Calculated properties

When Sn$_3$O$_4$ (P2$_1$/c) is calculated with rVV10, the mean atomic volume is 17.2 A^3/atom.
We ran PET-OMat-S (machine-learned potential) on Rh$_2$AuGe (P4/mmm) and found that its mean atomic volume is 15.3 A^3/atom.
We ran PET-OMAD-S (machine-learned potential) on HfZr$_3$Ta$_2$N$_6$ (C2) and found that its mean atomic volume is 11.2 A^3/atom.
When In$_3$Ga$_2$AlP$_6$ (P$\bar{4}$m2) is calculated with GFN1-xTB (tight binding), the mean atomic volume is 23.9 A^3/atom.
We ran MS-PBEl on ScNaF$_4$ (P4/mmm) and found that its mean atomic volume is 12.1 A^3/atom. Experimentally, ScNaF4 (P31) has a volume of 12.50 Å³/atom (293 K, diffraction).
When cubic SrTiO$_3$ is calculated with MACE-MPA-0 (machine-learned potential), the mean atomic volume is 12.3 A^3/atom. As measured, it has a volume of 11.91 Å³/atom (diffraction).
When Ir$_2$In$_2$B (Immm) (external pressure of 3 GPa) is calculated with r²SCAN, the mean atomic volume is 15.7 A^3/atom.
We ran PBEsol on stannite Cu$_2$ZnGeSe$_4$ (I$\bar{4}$2m) and found that its mean atomic volume is 21.4 A^3/atom. In experiments on Cu2ZnGeSe4 (I-42m), the volume is 21.73 Å³/atom (diffraction).
We ran LDA on LiBaSb (P63/mmc) and found that its mean atomic volume is 29.8 A^3/atom. Experimentally, it has a volume of 31.22 Å³/atom (293 K, diffraction).
We ran PBEsol on SrCu$_2$Te$_2$ (P$\bar{3}$m1) and found that its mean atomic volume is 24.6 A^3/atom.
When Al$_3$P$_2$Sb (P3m1) (-2.4% uniaxial strain parallel to [11$\bar{2}$0]) is calculated with mBEEF, the mean atomic volume is 22.8 A^3/atom.
When CsPdBr$_3$ (C2/m) is calculated with PBEsol, the mean atomic volume is 35.8 A^3/atom.
We ran r²SCAN on Ga$_5$AlPN$_5$ (P3m1) and found that its mean atomic volume is 12.5 A^3/atom.
When cubic CsCdCl$_3$ (Pm$\bar{3}$m) is calculated with CHGNet 0.3.0 (machine-learned potential), the mean atomic volume is 30.6 A^3/atom. As measured, it has a volume of 28.12 Å³/atom (diffraction).
We ran MACE-MPA-0 (machine-learned potential) on Mg$_3$Mn$_2$HgSe$_6$ (P3m1) (remark: not the ground state) and found that its mean atomic volume is 27.5 A^3/atom.
We ran PBEsol on Be$_2$PN$_3$ (Cmc2$_1$) and found that its mean atomic volume is 7.8 A^3/atom.
We ran r²SCAN on In$_4$AlAsN$_2$Sb$_2$ (Cm) and found that its mean atomic volume is 23.2 A^3/atom.
When Ga$_4$NP$_2$As (Cm) ((001) in-plane biaxial strain of -1.2%) is calculated with GFN1-xTB (tight binding), the mean atomic volume is 20.0 A^3/atom.
We ran PBEsol on Nb$_2$WAl$_3$ (R$\bar{3}$m) and found that its mean atomic volume is 16.0 A^3/atom.
When HgSe (Pnma) ((100) in-plane biaxial strain of -2.25%) is calculated with HSE06+D3(BJ), the mean atomic volume is 25.9 A^3/atom. In the lab, unstrained HgSe (F-43m) shows a volume of 28.07 Å³/atom (diffraction).
When MnPd$_2$Pt (P4/mmm) is calculated with HSE06, the mean atomic volume is 15.1 A^3/atom.
When Cu3Au-type NbIr$_3$ is calculated with PET-MAD-S 1.6 (machine-learned potential), the mean atomic volume is 14.8 A^3/atom. Measurements on NbIr3 (Pm-3m) find a volume of 14.75 Å³/atom (diffraction).
We ran r²SCAN on GeSn$_2$Te$_3$ (C2/m) and found that its mean atomic volume is 30.3 A^3/atom.
We ran r2SCAN+rVV10 on GeSbTe$_3$ (R3m) and found that its mean atomic volume is 30.2 A^3/atom.